Calculated properties

ZrSn2Se6 (R-3); r2SCAN; calculated bandgap: 0.32 eV
monoclinic PS (No. 15), at 2 GPa; DD-RSH-CAM; calculated bandgap: 2.95 eV
Y3AlC (Pm-3m); HSE06 (remark: doubtful: differences from other cells or methods may come from unequal k-meshes, smearings or other settings; without LO-TO splitting); highest phonon wavenumber at q = 0 (without LO–TO splitting): 350 1/cm
Sc3As2S (Immm), at 5 GPa; r2SCAN; lattice parameter a: 3.751 Å; unit cell dimension b: 5.310 Å; c-axis lattice parameter: 11.25 Å; crystallographic density D_x: 4.693 g/cc; average distance from each atom to its closest neighbor: 2.648 Å; smallest first-neighbour distance of scandium: 2.641 Å
SrCaO4 (P2/c); mTASK; hole conductivity effective mass (directional harmonic mean): 1.698 m0
In2Al2GaP4As (Imm2); HSEsol (remark: doubtful: it includes the strain energy of another functional's geometry); mixing enthalpy with respect to Imm2 In2Al3P4As and Imm2 In2Ga3P4As: -2.469 meV per atom
tetragonal Sc2MgSi2 (No. 127); PBEsol; formation energy: -0.72 eV/atom
tetragonal MgHfN2 (No. 141); LDA (remark: doubtful: it includes the strain energy of another functional's geometry); formation energy: -1.78 eV/atom
tetragonal SrMgPd2Ga (No. 119); r²SCAN+rVV10; average DOS within approximately ±0.2 eV of the Fermi level: 0.437 states/eV per atom
tetragonal ordered Mg0.5Hg0.5S (No. 115); PBEsol on HSE06 bands+SOC; orientation-averaged electron mobility at 300 K: 206.3 cm²/Vs; electron mobility in the ab plane at 300 K: 204.7 cm²/Vs; mobility of electrons parallel to the c axis at T = 300 K: 209.6 cm²/Vs
orthorhombic barium zincate (No. 63); HSE06; calculated bandgap: 3.87 eV
kesterite copper cadmium germanium sulfide; rev-vdW-DF2 (remark: without LO-TO splitting); highest phonon wavenumber at q = 0 (without LO–TO splitting): 330 1/cm [lab value: Cu2CdGeS4 (Pmn21): highest zone-centre phonon 388 cm⁻¹ (powder, 295 K, micro-Raman)]